{"compound": "NiCeBaS3", "space_group": "Cmcm, orthorhombic", "method": "r2SCAN", "volume [Å³ per atom]": 23.3}
{"compound": "C3S8", "space_group": "P-1", "measured": "volume = 20.98 Å³/atom (diffraction)", "method": "r²SCAN+rVV10", "volume [Å³ per atom]": 20.3}
{"compound": "AuNb2Ti", "space_group": "P4/mmm, tetragonal", "method": "r2SCAN", "volume [Å³ per atom]": 17.3}
{"compound": "AgYCaSe3", "space_group": "P21/m, monoclinic", "method": "r2SCAN", "volume [Å³ per atom]": 25.0}
{"compound": "Mn3YGe2", "space_group": "C2/m, monoclinic", "method": "r2SCAN", "volume [Å³ per atom]": 17.4}
{"compound": "Ti2I5Br", "space_group": "Amm2, orthorhombic", "method": "r²SCAN+U+rVV10", "volume [Å³ per atom]": 36.0}
{"compound": "AgZr5Ge3", "space_group": "P63/mcm, hexagonal", "method": "r2SCAN", "volume [Å³ per atom]": 19.2}
{"compound": "Mn2Cr6Ti", "space_group": "C2/m, monoclinic", "method": "r2SCAN", "volume [Å³ per atom]": 13.5}